First-principles data

- C₆HfSi₃Ta₂ (P3m1, trigonal): MACE-MPA-0 (machine-learned potential) elastic constant C44 29.28 GPa, Poisson's ratio (Hill average) 0.355
- AlO₃Sb (Pm3̄m, cubic): HSE06 hybrid DFT calculated smallest direct gap 1.959 eV
- LiAs3O8 (C2/m): r2SCAN meta-GGA (remark: doubtful: two programs disagree under PBEsol) density 4.221 g/cm³, mean distance to the nearest neighbour 1.710 Å, lattice constant b 5.265 Å, lattice constant c 6.802 Å, β of the conventional cell 94.62 °, mean distance from the Li site to its 2 nearest neighbours 1.891 Å
- GaO₄V (P2/c, monoclinic): SevenNet-l3i5 (machine-learned potential) (remark: doubtful: the cell is unstable against strain in DFT) shear modulus (Hill average) 48.87 GPa, Young's modulus (Hill average) 134.7 GPa, Poisson's ratio (Hill average) 0.378, longitudinal speed of sound in a polycrystal 7.020 km/s, transverse speed of sound in a polycrystal 3.105 km/s, elastic Debye temperature 483.0 K
- Mn₃Pt (Pm3̄m, cubic): HSE06 hybrid DFT density of states within about 0.2 eV of the Fermi level 0.235 states/eV per atom, spin polarisation near the Fermi level -8.01 %, largest spin moment on one atom 3.831 μB [experiment: ordered moment 3 μB (for Mn, give or take 0.3, at 77 K, by neutron diffraction, on a powder)]
- CuAu-ordered AlGaN₂ (P4̄m2, tetragonal), at 6 GPa: r2SCAN meta-GGA lattice constant a 3.112 Å, lattice constant c 4.382 Å, density 4.880 g/cm³, mean distance to the nearest neighbour 1.889 Å, shortest distance from Al to its first shell of neighbours 1.874 Å, longest distance from Al to its first shell of neighbours 1.874 Å
- Ga₂In₂S₃Se₂Te (P1, triclinic): MGGAC (remark: doubtful) hole mass (harmonic mean over directions) 1.303 m_e
- BeZn4S4Te (R3m), -1.2% uniaxial strain along [11-20]: HSE06 hybrid DFT (remark: without LO-TO splitting) highest zone-center phonon frequency 601 cm⁻¹
- AlAu₆Pd (I4/mmm, tetragonal), on the lattice of MgPdAu6: GGA-PBEsol lowest optical phonon at the zone centre (negative if imaginary) 48.32 cm⁻¹
- CO₃Sr (Imm2, orthorhombic): GGA-PBEsol lowest optical phonon at the zone centre (negative if imaginary) 101.4 cm⁻¹, mean electronic relative permittivity 2.761, long-wavelength refractive index (mean over directions) 1.662 [experiment: CO3Sr (aragonite type, Pnma): refractive index 1.62 (average over the principal directions)]
- Be₂BiSb₃Si₂ (C2, monoclinic): HISS+SOC volume 24.7 Å³ per atom
- Nb₂PdSi₂ (Immm, orthorhombic), -1.5% uniaxial strain along [100]: PET-OMat-S (machine-learned potential) volume 15.4 Å³ per atom
- Cs₄GaI₅ (I4, tetragonal): MACE-MPA-0 (machine-learned potential) (remark: without LO-TO splitting) highest zone-center phonon frequency 110 cm⁻¹
- 15R-ZnS (R3m), -4.5% uniaxial strain along [1-100]: GGA-PBEsol static dielectric constant 8.8 [experiment: unstrained ZnS (phase not stated): static permittivity 8.6]
- OSSb (I4/mmm, tetragonal): r²SCAN+D3(BJ)-ATM formation energy -0.77 eV per atom
- F₂FeO₂Pb₂ (I4/mmm, tetragonal): HSE06 hybrid DFT formation energy -1.64 eV per atom